{"formula": "NaSbBr2F4", "sg": "P42/m", "xc": "r²SCAN", "volume per atom [A^3/atom]": 22}
{"formula": "Ca2CuP2", "sg": "C2/m, No. 12", "xc": "r²SCAN", "volume per atom [A^3/atom]": 20}
{"formula": "CeIr5", "sg": "P6/mmm, No. 191", "experiment": "volume 17.43 Å³/atom (diffraction)", "xc": "r²SCAN", "volume per atom [A^3/atom]": 17}
{"formula": "C24H20CuN14O6", "sg": "P-1, No. 2", "xc": "r2SCAN+rVV10", "volume per atom [A^3/atom]": 10}
{"formula": "CuO5RuSr", "sg": "C2/c, No. 15", "xc": "r2SCAN+U", "volume per atom [A^3/atom]": 13}
{"formula": "Cu2F6Fr", "sg": "I41/amd, No. 141", "xc": "r²SCAN", "volume per atom [A^3/atom]": 15}
{"formula": "ordered Hf2BiSb0.5P0.5", "sg": "P-3m1, No. 164", "xc": "r²SCAN", "volume per atom [A^3/atom]": 23}
{"formula": "Ag2AuMn", "sg": "I4/mmm, No. 139", "xc": "r²SCAN", "volume per atom [A^3/atom]": 17}
{"formula": "Al2Ca5Ge2N8", "sg": "Pbcn, No. 60", "xc": "r²SCAN", "volume per atom [A^3/atom]": 13}
{"formula": "AlDyO3", "sg": "Pnma, No. 62", "xc": "r²SCAN", "volume per atom [A^3/atom]": 10}
{"formula": "HfIn5Pd", "sg": "P4/mmm, No. 123", "xc": "r²SCAN", "volume per atom [A^3/atom]": 22}
{"formula": "F8FeLi5", "sg": "Cmmm, No. 65", "xc": "r2SCAN+U", "volume per atom [A^3/atom]": 10}
{"formula": "B3BiNiO7", "sg": "Aem2, No. 39", "xc": "r2SCAN+U", "volume per atom [A^3/atom]": 9}
{"formula": "CuRb2Se4V", "sg": "Fddd, No. 70", "xc": "r2SCAN+rVV10", "volume per atom [A^3/atom]": 29}
{"formula": "Ge2IrRhZn4", "sg": "P-6m2, No. 187", "xc": "r²SCAN", "volume per atom [A^3/atom]": 15}
{"formula": "Cd2Cl6CsIn", "sg": "Cmcm, No. 63", "xc": "r2SCAN+rVV10", "volume per atom [A^3/atom]": 27}
{"formula": "Al3Cu7Y2", "sg": "P2/m, No. 10", "xc": "r²SCAN", "volume per atom [A^3/atom]": 15}
{"formula": "Ac2Br2Si", "sg": "P-3m1, No. 164", "xc": "r2SCAN+rVV10", "volume per atom [A^3/atom]": 36}
{"formula": "Ti2VW", "sg": "F-43m", "xc": "r²SCAN", "volume per atom [A^3/atom]": 16}
{"formula": "Cu2CoTi3S8", "sg": "R-3m", "xc": "r²SCAN", "volume per atom [A^3/atom]": 17}
{"formula": "Cu6InZn", "sg": "Pmm2, No. 25", "xc": "r²SCAN", "volume per atom [A^3/atom]": 13}
{"formula": "Ru7Si6Zr4", "sg": "Im-3m, No. 229", "xc": "r²SCAN", "volume per atom [A^3/atom]": 15}
{"formula": "Fe3GaN", "sg": "Cmcm, No. 63", "xc": "r²SCAN", "volume per atom [A^3/atom]": 11}
{"formula": "Pb4SnSe5", "sg": "R-3m", "xc": "r2SCAN+rVV10", "volume per atom [A^3/atom]": 29}
{"formula": "MoPt4Rh4", "sg": "P1, No. 1", "xc": "r²SCAN", "volume per atom [A^3/atom]": 15}
{"formula": "ordered RuGa0.25Al0.75", "sg": "Pmmm, No. 47", "xc": "r²SCAN", "volume per atom [A^3/atom]": 13}
{"formula": "BaF7Sb", "sg": "P21/c, No. 14", "xc": "r²SCAN", "volume per atom [A^3/atom]": 15}
{"formula": "CoPS", "sg": "Pmn21, No. 31", "xc": "r²SCAN", "volume per atom [A^3/atom]": 13}
{"formula": "AcFeH6Na", "sg": "P3m1, No. 156", "xc": "r²SCAN", "volume per atom [A^3/atom]": 10}
{"formula": "MgNi3P4Rh3", "sg": "P-6m2, No. 187", "xc": "r²SCAN", "volume per atom [A^3/atom]": 13}
{"formula": "Nd3Os", "sg": "Pnma, No. 62", "xc": "r²SCAN", "volume per atom [A^3/atom]": 30}
{"formula": "O2V", "sg": "C2/m, No. 12", "experiment": "O2V (P21/c): volume 9.84 Å³/atom (diffraction)", "xc": "r2SCAN+U", "volume per atom [A^3/atom]": 11}